First-principles data

MnFeNi4Cu2N2 (I4/mmm) by DFT-LDA (remark: not the ground state) => magnetic moment 0.65 μB per atom
magnesium yttrium arsenide (Mg2YAs2) (P-3m1) by AM05 => density of states within about 0.2 eV of the Fermi level 0.336 states/eV per atom
Ge3Se4O2 (P1), biaxially strained by -2.4% in the (010) plane by DFT (PBEsol) => volume 21.9 Å³ per atom
Sc6AsPS4 (C2/m) by DFT-LDA (remark: doubtful: it includes the strain energy of another functional's geometry) => formation energy -1.93 eV per atom
niobium cobalt silicide (NbCoSi) (F-43m) by rSCAN => electron effective mass 0.23 electron masses
zinc telluride (ZnTe) (R3m) by DSH+SOC => calculated smallest direct gap 2.345 eV; vs measured: ZnTe (F-43m): band gap = 2.39 eV (2 K)
ordered Hf0.5Ti0.5Ge2 (Amm2), biaxially strained by +2.4% in the (001) plane by PET-OMat-S (machine-learned potential) => lowest optical phonon at the zone centre (negative if imaginary) 83.17 cm⁻¹
Co-Ru compound CoRu7 (Fm-3m) by DFT (PBEsol) => density of states within about 0.2 eV of the Fermi level 0.987 states/eV per atom, shear modulus (Hill average) 213.9 GPa, Young's modulus (Hill average) 528.7 GPa, elastic constant C11 538.1 GPa, elastic constant C12 230.8 GPa, elastic constant C44 267.1 GPa
Ta-Ni-In compound TaNi6In (P4/mmm) by r2SCAN meta-GGA => volume 12.3 Å³ per atom
YNiSiN (P4/nmm), lattice fixed to that of LaNiSiN by HSE06 hybrid DFT => density of states within about 0.2 eV of the Fermi level 0.346 states/eV per atom
Zn-Y-Sn compound ZnYSn2 (P4/mmm) by r2SCAN meta-GGA => density 7.003 g/cm³, mean distance to the nearest neighbour 3.176 Å, lattice constant a 4.610 Å, lattice constant c 4.370 Å, mean distance from the Zn site to its 12 nearest neighbours 3.204 Å
hexagonal perovskite Ba5Ta4O15, +0.8% strain applied along the [1-100] axis by PET-OMat-S (machine-learned potential) => energy relative to the unstrained cell 0.525 meV/atom, uniaxial stress, positive in tension 1.380 GPa
titanium molybdenum nitride (TiMoN) (Imma) by HSEsol => density of states within about 0.2 eV of the Fermi level 0.442 states/eV per atom
Rb5KSOTe (P4mm) by evGW0@r²SCAN => calculated smallest direct gap 2.019 eV
Re2S3Se (Pm) by r²SCAN+D3(BJ) => density 8.233 g/cm³, mean distance to the nearest neighbour 2.398 Å, lattice constant a 5.828 Å, lattice constant b 3.054 Å, β of the conventional cell 106.6 °, mean distance from the Re site to its 6 nearest neighbours 2.429 Å
V-Ir-Rh compound VIrRh2 (P4/mmm) by WC => density of states within about 0.4 eV of the Fermi level 0.704 states/eV per atom
scandium selenide (Sc2Se3) (R-3) by DFT (PBEsol) (remark: doubtful) => mean electronic relative permittivity 10.34, mean lattice thermal conductivity at 300 K 3.752 W/(m K), lattice thermal conductivity across the c axis at 300 K 4.060 W/(m K), lattice thermal conductivity along the c axis at 300 K 3.135 W/(m K), mean lattice thermal conductivity at 300 K with a single isotope of each element 3.798 W/(m K), long-wavelength refractive index (mean over directions) 3.216
Ti-Co-Cu compound Ti3Co2Cu (P4/mmm) by r2SCAN meta-GGA => lattice constant a 3.015 Å, lattice constant c 9.050 Å, density 6.560 g/cm³, mean distance to the nearest neighbour 2.599 Å, shortest distance from Co to its first shell of neighbours 2.585 Å, longest distance from Co to its first shell of neighbours 2.609 Å
Zr3Se2SH3Cl3 (Cm) by rVV10 (remark: doubtful) => electron effective mass 0.87 electron masses
Re-Co-Sn compound Re2CoSn3 (Cmmm) by vdW-DF-C09 => volume 19.3 Å³ per atom
ordered Sr0.5Ca0.5O (P4/mmm), at p = 2 GPa by r2SCAN meta-GGA (remark: without LO-TO splitting) => highest zone-center phonon 395 cm⁻¹
Sc-Nb-Mn compound ScNbMn2 (P4/mmm) by DFT (PBEsol) => volume 14.6 Å³ per atom
Sn2S3Se (P-1), +1.6% biaxial strain in the (100) plane by CHGNet 0.3.0+D3(BJ) (machine-learned potential) => lowest optical phonon at the zone centre (negative if imaginary) 47.96 cm⁻¹
Mo-Rh compound Mo3Rh (Pm-3n) by PET-OMAD-S (machine-learned potential) => shear modulus (Hill average) 90.02 GPa, Young's modulus (Hill average) 242.3 GPa, elastic constant C11 450.6 GPa, elastic constant C12 167.3 GPa, elastic constant C44 65.90 GPa, Poisson's ratio (Hill average) 0.346
Co2Pt3Cu (P4/mmm) by DFT (PBEsol) => calculated band gap 0.00 eV
NaAuS2 (C2/m) by vdW-DF => volume 24.7 Å³ per atom
Nb-V-Ni compound Nb2V3Ni (R-3m) by vdW-DF2 => formation energy -0.09 eV per atom
ordered Ta0.5Nb0.5W2 (P-3m1) by DFT (PBEsol) => lowest optical phonon at the zone centre (negative if imaginary) 147.1 cm⁻¹, resistivity from phonons at 300 K (in the basal plane) 3.730 μΩ cm, resistivity from phonons at 300 K (along c) 3.912 μΩ cm, electron-phonon coupling constant λ 0.195, electrons' mean free path at 300 K 23.45 nm
ruthenium aluminum phosphide (Ru2AlP) (P4/mmm) by HISS => calculated band gap 0.00 eV
AuPS2 (Cm), +0.8% strain applied along the [001] axis by HSE06+D3 => lattice constant a 11.63 Å, lattice constant b 3.575 Å, lattice constant c 4.346 Å, density 5.484 g/cm³, mean distance to the nearest neighbour 2.081 Å, shortest distance from S to its first shell of neighbours 1.924 Å
Mg-Cd-Cu compound MgCdCu (P4/nmm) by PET-MAD-S 1.6 (machine-learned potential) => bulk modulus 63 GPa
scandium indium carbide (Sc2In2C) (R-3m) by r2SCAN meta-GGA => volume 20.2 Å³ per atom